First-principles data

B₂NP (No. 156)
functional: PBE+D3(BJ)
volume: 10 Å³/atom

Tl (No. 194), -0.5% biaxial strain in the (0001) plane
functional: PBE
remark: doubtful: the k-mesh, or the interpolation on it, may be too coarse
lattice constant c: 5.576 Å
density: 10.85 g/cm³
mean distance to the nearest neighbour: 3.477 Å
shortest distance from Tl to its first shell of neighbours: 3.477 Å
strain normal to the (0001) plane: 0.319 %
experiment: unstrained Tl (hcp, P63/mmc): a = 3.457, c = 5.525 Å (291 K); unstrained Tl (α, hexagonal, P63/mmc): density 11.85 g/cm³ (293 K)

fcc Pt
functional: MACE-MPA-0 (machine-learned potential)
shear modulus (Hill average): 49.09 GPa
Young's modulus (Hill average): 138.2 GPa
elastic constant C11: 292.8 GPa
elastic constant C12: 228.8 GPa
elastic constant C44: 65.46 GPa
Poisson's ratio (Hill average): 0.408
experiment: shear modulus 61 GPa (fcc), Young's modulus 172 GPa (in tension), C11 347 GPa (fcc), C12 250.7 GPa (fcc, 298 K), C44 76.5 GPa (single crystal, 300 K), Poisson's ratio 0.39 (298 K, annealed)

Mg2AsCl (P3m1)
functional: PBEsol
lattice constant a: 4.032 Å
lattice constant c: 6.495 Å
density: 2.887 g/cm³
mean distance to the nearest neighbour: 2.532 Å
shortest distance from As to its first shell of neighbours: 2.584 Å
longest distance from As to its first shell of neighbours: 2.675 Å

RuSi (No. 225), at 4.5 GPa
functional: r²SCAN
remark: doubtful
density of states within about 0.2 eV of the Fermi level: 0.233 states/eV per atom
mean Fermi velocity: 3.486 10⁵ m/s

breithauptite (NiSb), -1% biaxial strain in the (0001) plane
functional: r²SCAN
computed band gap: 0.0 eV

HfTaNiSi2 (I-4m2)
functional: r²SCAN
density of states within about 0.2 eV of the Fermi level: 0.793 states/eV per atom

AgNi₄Er (No. 216)
functional: PBEsol
remark: doubtful: the run may have ended in a false, metastable or unconverged electronic or spin state
magnetic moment: 0.7 μB/atom

HfAl₂MgO₆ (No. 123)
functional: PBEsol
volume: 9 Å³/atom

AlGaInP₃ (No. 156), +3.6% shear strain between [1-100] and [0001]
functional: HSE06@PBE
computed smallest direct gap: 1.712 eV

ordered Si₀.₅Ge₀.₅ (No. 166), +2% uniaxial strain along [11-20]
functional: GFN1-xTB (tight binding)
volume: 23 Å³/atom

MgFeF4 (Cmmm)
functional: PBEsol
formation energy: -2.7 eV/atom

tetragonal perovskite TiPbO₃
functional: r²SCAN
formation energy: -2.6 eV/atom
experiment: formation enthalpy -1198.7 kJ/mol (macedonite, 298.15 K)

AlB₂N₃ (No. 8)
functional: MACE-MPA-0 (machine-learned potential)
volume: 10 Å³/atom

9R-MnBaO₃ (No. 166)
functional: PBEsol
remark: not the ground state
largest spin moment on one atom: 2.666 μB
energy relative to the P63cm structure: -10.31 meV/atom
experiment: MnBaO3 (hexagonal, P63/mmc): ordered moment 3 μB (for Mn, 1.8 K)

ordered In₀.₅Ga₀.₅N (No. 33)
functional: r2SCAN+D3(BJ)-ATM+SOC
remark: doubtful: it includes the strain energy of another functional's geometry
formation energy: -0.4 eV/atom

D022 VPt3 (I4/mmm)
functional: PBEsol
density: 18.33 g/cm³
mean distance to the nearest neighbour: 2.716 Å
lattice constant a: 3.841 Å
lattice constant c: 7.813 Å
mean distance from the Pt site to its 12 nearest neighbours: 2.731 Å
experiment: a = 3.86 Å (TiAl3 type (DO22))

Al₈CuRh₂Co (No. 65)
functional: MACE-MPA-0 (machine-learned potential)
volume: 16 Å³/atom

ScGeBiSe₄, sheet
functional: LDA
electron effective mass: 0.22 m_e

CoIrRuTa (No. 47), +1.2% uniaxial strain along [010]
functional: PET-OMat-S (machine-learned potential)
volume: 14 Å³/atom

Al₂LaPbO₆ (No. 155)
functional: PBEsol
volume: 11 Å³/atom

MoVN₂ (No. 194), +1.6% biaxial strain in the (0001) plane, other dimensions held
functional: LAK
density of states within about 0.2 eV of the Fermi level: 0.295 states/eV per atom

Ti₂NiCoO₆ (No. 146), +3.6% uniaxial strain along [0001], other dimensions held
functional: r²SCAN
remark: not the ground state
mean distance to the nearest neighbour: 1.911 Å
shortest distance from O to its first shell of neighbours: 1.869 Å
longest distance from O to its first shell of neighbours: 2.193 Å

ZB InP, +2.4% shear strain between [110] and [001]
functional: HSE06@PBE
computed band gap: 1.0 eV
experiment: unstrained InP (F-43m): band gap 1.35 eV (300 K)

Mo₂S₂SeTe (No. 156), -1% uniaxial strain along [11-20]
functional: HSE06
computed smallest direct gap: 0.992 eV

HfMgCu₂Se₄ (No. 164)
functional: PBEsol
volume: 23 Å³/atom

In₂O (No. 224)
functional: revPBE
volume: 24 Å³/atom

YScBN3 (Imm2)
functional: PBEsol0
computed band gap: 2.5 eV

ZrNiF₆ (No. 225)
functional: PET-OMat-S (machine-learned potential)
volume: 16 Å³/atom

SrNb2O6 (P4/mmm), +0.75% biaxial strain in the (001) plane
functional: PET-OMat-S (machine-learned potential)
volume: 14 Å³/atom
experiment: unstrained SrNb2O6 (P21/c): volume 13.18 Å³/atom (diffraction)

IrCu₅MoW (No. 38)
functional: SCAN
density of states within about 0.2 eV of the Fermi level: 0.559 states/eV per atom

beta-Li₃N, +0.75% biaxial strain in the (10-10) plane
functional: LDA
static dielectric constant: 13
experiment: unstrained Li3N (P6/mmm): static permittivity 6 (along c, infrared reflectivity)